defect chalcopyrite CdAl2S4 (I-4): calculated and measured properties

Highest zone-center phonon (calculated without LO-TO splitting). Calculations give 440.7 cm⁻¹ with PET-OMAD-S (machine-learned potential), 445 cm⁻¹ with PBEsol, 449 cm⁻¹ with r2SCAN and 431.5 cm⁻¹ with PBE. In the lab it is 446.9 cm⁻¹ (single crystal, Raman scattering at room temperature), 447 cm⁻¹ (at room temperature, by Raman scattering, on a single crystal) and 449 cm⁻¹ (single crystal, Raman scattering).

Density. Calculations give 3.07 g/cm³ with r2SCAN, 3.21 g/cm³ with HSE06+D3, 3 g/cm³ with PBE, 3.13 g/cm³ with r2SCAN+rVV10, 3.08 g/cm³ with r2SCANh, 3.03 g/cm³ with HSE06, 3.16 g/cm³ with HSEsol, 3.12 g/cm³ with r2SCAN+D4 and 3.162 g/cm³ with PBEsol. In the lab it is 3.06 g/cm³ (thiogallate).

Volume. Calculations give 23.36 Å³/atom with SevenNet-0 (machine-learned potential), 22.9 Å³/atom with HSE06, 22.26 Å³/atom with vdW-DF-cx, 22.37 Å³/atom with r2SCAN+D4, 21.29 Å³/atom with LDA, 22.1 Å³/atom with PBEsol, 23.99 Å³/atom with revPBE, 22.09 Å³/atom with PET-OMAD-S (machine-learned potential), 23.26 Å³/atom with PBE, 22.32 Å³/atom with r2SCAN+rVV10, 22.74 Å³/atom with r2SCAN, 23.28 Å³/atom with PET-OMat-S (machine-learned potential), 21.15 Å³/atom with PET-OMAD-S+D3(BJ) (machine-learned potential) and 22.18 Å³/atom with WC. Measurements give 22.82 Å³/atom (diffraction).